First-principles data

We ran MACE-MPA-0 (machine-learned potential) on CSi2 in P3m1 and found that its cell volume per atom is 12 Å³/atom.
When PbBaH6 in R-3m is calculated with PBE, the cell volume per atom is 14 Å³/atom.
When Nb3TaCN3 in Pmm2 is calculated with PBEsol, the cell volume per atom is 11 Å³/atom.
Experimentally, Ge (Fd-3m) has a volume of 22.63 Å³/atom (diffraction). When diamond-cubic germanium is calculated with PBE, the cell volume per atom is 24 Å³/atom.
In the lab, Cu2S (P43212) shows a volume of 15.02 Å³/atom (diffraction). We ran PET-OMat-S (machine-learned potential) on dicopper sulfide (Cu2S) in P43212 and found that its cell volume per atom is 15 Å³/atom.
Experimentally, ZrOS (P213) has a volume of 15.40 Å³/atom (diffraction). When tetragonal zirconium oxide sulfide is calculated with PBEsol, the cell volume per atom is 13 Å³/atom.
As measured, FeBaF4 (Cmc21) has a volume of 15.33 Å³/atom (diffraction). When FeBaF4 in Cmc21 (magnetic ordering: ferromagnetic) is calculated with PBE, the cell volume per atom is 16 Å³/atom.
When Cd3Y (Fm-3m) at ambient pressure is measured, the volume is 25.45 Å³/atom (diffraction). When Cd3Y in Fm-3m (at 1 gigapascals) is calculated with optB88-vdW, the cell volume per atom is 23 Å³/atom.
Experiment gives unstrained In6Se7 (P21) a volume of 25.55 Å³/atom (diffraction). We ran PET-OMAD-S (machine-learned potential) on In6Se7 in P21/m (uniaxial strain ∥ [100]: -2%) and found that its cell volume per atom is 25 Å³/atom.
Experiment gives TlBiS2 (R-3m) a volume of 26.59 Å³/atom (295 K, diffraction). When thallium bismuth disulfide (TlBiS2) in R-3m is calculated with r²SCAN, the cell volume per atom is 27 Å³/atom.
We ran PBE on GaInN2 in P-4m2 and found that its cell volume per atom is 14 Å³/atom.
We ran PBEsol on NbTiO4 in P4/mmm (+0.8% uniaxial strain along [001]) and found that its cell volume per atom is 10 Å³/atom.
As measured, unstrained LaAgOS (P4/nmm) has a volume of 18.74 Å³/atom (diffraction). We ran LDA on LaAgOS in P3m1 (+3.6% uniaxial strain along [1-100]) and found that its cell volume per atom is 21 Å³/atom.
When Al2InGaO6 in P-3m1 is calculated with MACE-MPA-0 (machine-learned potential), the cell volume per atom is 11 Å³/atom.
As measured, La2O3 (Ia-3) has a volume of 18.62 Å³/atom (diffraction). We ran MACE-MPA-0+D3(BJ) (machine-learned potential) on hexagonal lanthanum(III) oxide in P-3m1 and found that its cell volume per atom is 16 Å³/atom.
When Pd6GeSi2 in P-62m (biaxially strained by +2% in the (0001) plane) is calculated with r²SCAN, the cell volume per atom is 15 Å³/atom.